At the PET-OMAD-S (machine-learned potential) level, monoclinic Be₂Cd₂HgS₆Zn [Cm] shows a transverse speed of sound in a polycrystal of 2.251 km/s and an elastic Debye temperature of 276.5 K.
According to r2SCAN, stannite Cu₂HgSiTe₄ [I4̄2m] ((110)-plane biaxial strain: +3%, cell clamped out of plane) (remark: doubtful: the gap is so narrow that the bands may be crossed or inverted) has a theoretical smallest direct gap of 0.085 eV.
Experiment gives unstrained ZnO (P63mc) a highest zone-centre phonon of 551.7 cm⁻¹ (single crystal, 10 K, inelastic neutron scattering). At the LDA level, ZnO [F-43m] (-1.2% uniaxial strain along [001]) (remark: without LO-TO splitting) shows a top optical phonon of 412 cm-1.
According to rev-vdW-DF2, HfTe [I41md] has a volume of 23.3 Å³/atom.
According to SevenNet-0 (machine-learned potential), hexagonal C₂Nb₄SnZn [P6̄m2] has a lowest optical phonon at the zone centre (negative if imaginary) of 46.07 cm⁻¹.
According to TM, Sc2TiGaO [P4/mmm] has a volume of 15.5 Å³/atom.
At the SevenNet-0 (machine-learned potential) level, orthorhombic Ba₂IrO₃ [Immm] shows a lowest optical phonon at the zone centre (negative if imaginary) of 72.43 cm⁻¹.
At the r2SCAN+D3(BJ)-ATM level, SrLaAsS [R3m] shows a mean electron mass of 0.36 m_e.